r²SCAN gives Zr2Ru4Ga3 (C2/m) an elastic constant (C44) of 21.3 GPa and an elastic constant (C25) of -3.6 GPa. r2SCAN + SOC predicts that Rb2Cu2CrS4 (P42/mcm) has a magnetic anisotropy constant of 0.13 MJ/m³ and a magnetic anisotropy energy of 0.17 meV per magnetic atom. r2SCAN with HSE06 band edges predicts that Hf on Ta's site in LiTaF6 (R-3) (in the growth that favours it most) (remark: further charges may be stable) has a formation energy with Fermi level at valence band top (charge 0) of 0.80 eV and a formation energy with Fermi level at valence band top (charge -1) of 4.77 eV. r²SCAN gives Cu2MgSiSe2S2 (C2) a rms displacement along one axis at 0 K (Cu) of 0.054 Å, a rms displacement along one axis at 0 K (Mg) of 0.062 Å, a rms displacement along one axis at 0 K (Si) of 0.048 Å, a rms displacement along one axis at 0 K (Se) of 0.043 Å and a rms displacement along one axis at 0 K (S) of 0.051 Å. r2SCAN+rVV10 predicts that I4/mmm Pt2Si(112) on I4mm Pb2ZrTiO6(100) [perovskite (110)] has an interface dipole of 2.35 eV. r2SCAN + SOC predicts that MgTi2V (P4/mmm) has a magnetic anisotropy constant of -0.049 MJ/m³ and a magnetic anisotropy energy of -0.022 meV per magnetic atom. r2SCAN with HSE06 band edges predicts that Nb_Mo in ErMoO4Cl (C2/m) (in the growth regime where the defect forms most readily) (remark: further charges may be stable) has a formation energy with Fermi level in mid gap of 1.67 eV. r²SCAN predicts that SrCa2Ge (Cmcm) has a states at Fermi level of 0.21 per eV per atom and an unenhanced Sommerfeld coefficient of 1.92 mJ/(mol K²). r²SCAN gives SrPtIO6 (P312) a nearest neighbours (Pt–O) of 2.01 Å, a nearest neighbours (I–O) of 2.03 Å and a nearest neighbours (Sr–O) of 2.53 Å. r²SCAN predicts that the Mössbauer hyperfine parameters of 197Au in SrRhAuGa2 (P4/nmm) has a quadrupole splitting (Au) of -0.61 mm/s, a field gradient Vzz (Au) of -5.74 ×10²¹ V/m² and a field gradient's asymmetry (Au) of 0.00. r²SCAN predicts that the Mössbauer hyperfine parameters of 197Au in Pt2AuAl4 (C2/m) has a quadrupole splitting (Au) of -4.28 mm/s, a field gradient Vzz (Au) of -38.5 ×10²¹ V/m² and a field gradient's asymmetry (Au) of 0.55. r2SCAN with HSE06 band edges predicts that W_Ta in GeTa2O6 (Cc) (under growth conditions most conducive to the defect, on the 4a site at (0.33, 0.25, 0.03)) has a formation energy with Fermi level in mid gap of 0.44 eV. r²SCAN gives amorphous copper-tantalum-zirconium-boron (53 at.% Cu, 16 at.% Ta, 16 at.% Zr and 15 at.% B) (remark: a learned potential made the glass; the density missed its lab check) a Young's modulus of 105.025 GPa, a mean coordination by solid-angle shells of 11.657 and a mean bond length by solid-angle shells of 2.67 Å. r²SCAN predicts that the 197Au Mössbauer spectrum of Pt4AuZn10 (R-3m) has a quadrupole splitting (Au) of 0.76 mm/s, a field gradient Vzz (Au) of 7.14 ×10²¹ V/m² and a field gradient's asymmetry (Au) of 0.00. r2SCAN + SOC predicts that FeNi2Zn (I4/mmm) has an orbital moments (spins along c, Fe) of 0.056 μB and an orbital moments (spins along a, Fe) of 0.049 μB. r²SCAN gives the Mössbauer hyperfine parameters of 197Au in Ba4Cu3Au (Pmm2) a quadrupole splitting (Au) of 2.12 mm/s, a field gradient Vzz (Au) of 19.9 ×10²¹ V/m² and a field gradient's asymmetry (Au) of 0.16. r²SCAN predicts that BaCaAu2Al2 (P-3m1) has a field gradient Vzz (Au) of 22.3 ×10²¹ V/m², a field gradient's asymmetry (Au) of 0.00, a quadrupole coupling size (Au) of 295 MHz and a highest NQR line (Au) of 147 MHz. r²SCAN gives the Mössbauer hyperfine parameters of 121Sb in Ca5Sn2Sb (I4/mcm) a quadrupole coupling (Sb) of -0.17 mm/s and a field gradient Vzz (Sb) of 0.39 ×10²¹ V/m². r²SCAN predicts that CaAuSi (P63/mmc) has a quadrupole coupling size (Au) of 453 MHz and a highest NQR line (Au) of 226 MHz. revTPSS gives IrSb3 (Im-3) a formation energy of -0.3 eV/atom. Measurements on IrSb3 (Im-3) find a formation enthalpy of -182 kJ/mol (powder, high-temperature direct synthesis calorimetry). r²SCAN gives Li2CuHgF8 (C2/m) a quadrupole coupling size (Cu) of 129 MHz, a highest NQR line (Cu) of 64.4 MHz, a field gradient Vzz (Hg) of 16.8 ×10²¹ V/m², a field gradient's asymmetry (Hg) of 0.13, a quadrupole coupling size (Hg) of 157 MHz and a highest NQR line (Hg) of 78.8 MHz. r2SCAN + SOC gives CrTi2S6 (C2/m) a magnetic anisotropy constant of 0.058 MJ/m³ and a magnetic anisotropy energy of 0.062 meV per magnetic atom. r²SCAN predicts that FeAuO3 (C2/m) has a Neel temperature of 97 K, a mean field temperature of 207 K, a Curie Weiss temperature of -348 K, a magnon bandwidth of 27 meV, a fastest magnon speed of 13 km/s and a slowest magnon speed of 2.8 km/s. HSE06 with a spin-orbit shift predicts that a GeI2/BiClTe heterobilayer has a calculated lower sheet's gap of 1.337 eV and a calculated upper sheet's gap of 2.665 eV.